| Formula | Symmetry | lab value | Functional | Computed bandgap [eV] |
|---|---|---|---|---|
| RhNbP | Pnma, no. 62 | band gap = 0 eV (C37 (Co2Si type), a metal, no gap) | r²SCAN | 0.00 |
| Cd3Zr2O7 | Cmc21 | - | an optimally tuned hybrid with spin-orbit coupling | 3.99 |
| alpha-quartz-type gallium arsenate | P3₁21, no. 152 | - | r2SCANh | 5.19 |
| ZnCa₄O₅ | I4, no. 79 | - | HSE | 4.89 |
| TcNbSc | P4/nmm, no. 129 | - | r2SCAN+rVV10 | 0.00 |
| VMgCuO₄ | Cmcm, no. 63 | - | r²SCAN | 1.35 |
| P₄Se₅ | P2₁, no. 4 | - | HSE | 2.22 |
| cesium tetrabromogallate | Pnma, no. 62 | - | HSE | 4.75 |
| AgYBaTe₃ | Cmcm, no. 63 | - | HSE | 1.40 |
| Lu2Si2O7 | C2/m | optical gap = 7.15 eV (10 K, exciton peak in synchrotron VUV luminescence excitation) | DD-RSH-CAM with spin-orbit coupling | 8.57 |
| ordered ZnGe₀.₅Si₀.₅N₂ | P2₁, no. 4 | - | HSE | 4.18 |
| Nb₂Mg₃O₈ | Cmce, no. 64 | - | G0W0 with spin-orbit coupling | 7.23 |